Simulation summary

Li₄F₃ (R3̄m, No. 166) by DFT (r2SCAN) => volume 9.6 Å³ per atom
Mn₂Sr₂O₅ (Pbam, No. 55) by r²SCAN+rVV10 => volume 12.3 Å³ per atom [measured: volume 12.58 Å³/atom (diffraction)]
SnTiSc (P4/nmm, No. 129) by DFT (r2SCAN) => volume 21.6 Å³ per atom
GeTe (germanium monotelluride) (Cmcm, No. 63) by r²SCAN+D4 => volume 31.2 Å³ per atom [measured: GeTe (Fm-3m): volume 27.16 Å³/atom (diffraction)]